{"compound": "Li8ZrO6", "space_group": "R-3", "system": "[11-20]–[1-100] shear strain: +3.6%", "method": "DFT (PBEsol)", "calculated band gap [eV]": 4.92}
{"compound": "ordered MgSn0.5Si0.5O3", "space_group": "R3", "method": "rigid-ion Morse (force field)", "elastic constant C44 [GPa]": 51.63, "Poisson's ratio (Hill average)": 0.302, "longitudinal speed of sound in a polycrystal [km/s]": 7.478, "transverse speed of sound in a polycrystal [km/s]": 3.981, "elastic Debye temperature [K]": 608.3}
{"compound": "GeBr4", "space_group": "P-43m", "system": "+3% biaxial strain in the (001) plane", "method": "DFT (LDA)", "volume [Å³/atom]": 32.9, "measured": "unstrained GeBr4 (P21/c): volume 34.68 Å³/atom (93 K, diffraction)"}
{"compound": "NbWO4", "space_group": "Cmmm", "system": "-0.8% uniaxial strain along [100]", "method": "DFT (PBE)", "volume [Å³/atom]": 11.6}
{"compound": "GaAlN2", "space_group": "R3m", "system": "+1% biaxial strain in the (11-20) plane", "method": "PET-MAD-S 1.6 (machine-learned potential)", "lowest optical phonon at the zone centre (negative if imaginary) [cm⁻¹]": 186.6}
{"compound": "In6P3As2Sb", "space_group": "P-4m2", "system": "ε_[110] = -2.4%, uniaxial", "method": "DFT (PBEsol)", "volume [Å³/atom]": 27.6}
{"compound": "SnSiO4", "space_group": "P2", "method": "rigid-ion Morse (force field)", "remark": "without LO-TO splitting", "highest zone-center phonon [cm-1]": 1005}
{"compound": "2H-SiC", "method": "DFT (r2SCAN)", "energy relative to the P3m1 structure [meV/atom]": 3.86}
{"compound": "MgCo6Ge6", "space_group": "P6/mmm", "system": "biaxial ε∥ = -3%, (0001) plane", "method": "DFT (PBEsol)", "strain normal to the (0001) plane [%]": 1.551}
{"compound": "Pb4Sn2Sb2O13", "space_group": "Imm2", "method": "DFT (PBE)", "formation energy [eV/atom]": -1.48}
{"compound": "Ni8CO", "space_group": "P4/mmm", "system": "+1% uniaxial strain along [001]", "method": "DFT (PBEsol)", "density of states within about 0.2 eV of the Fermi level [states/eV per atom]": 1.350, "spin polarisation near the Fermi level [%]": -42.34, "largest spin moment on one atom [μB]": 0.649, "energy relative to the unstrained cell [meV/atom]": 0.981, "uniaxial stress, positive in tension [GPa]": 2.955}
{"compound": "In2AlAs3", "space_group": "Pm", "system": "ε_[100] = +1.2%, uniaxial", "method": "DFT (r2SCAN)", "electron effective mass [m_e]": 0.05}
{"compound": "Pd3Fe", "space_group": "I4/mmm", "method": "vdW-DF", "magnetic moment [μB/atom]": 1.00, "measured": "Pd3Fe (Cu3Au type, Pm-3m): saturation moment per atom 1 μB (approximate value)"}
{"compound": "Pb2CGe", "space_group": "Pm", "method": "DFT (PBE)", "remark": "doubtful", "density of states within about 0.2 eV of the Fermi level [states/eV per atom]": 0.324}
{"compound": "LaB6", "space_group": "Pm-3m", "method": "DFT (LDA)", "Poisson's ratio (Hill average)": 0.200, "longitudinal speed of sound in a polycrystal [km/s]": 8.762, "transverse speed of sound in a polycrystal [km/s]": 5.363, "elastic Debye temperature [K]": 821.9, "measured": "Poisson's ratio 0.2, Debye temperature 885 K"}
{"compound": "ordered CoNiSi0.5Ge0.5", "space_group": "P3m1", "method": "DFT (PBE)", "lattice constant a [Å]": 3.952, "lattice constant c [Å]": 5.003, "density [g/cm³]": 8.242, "mean distance to the nearest neighbour [Å]": 2.346}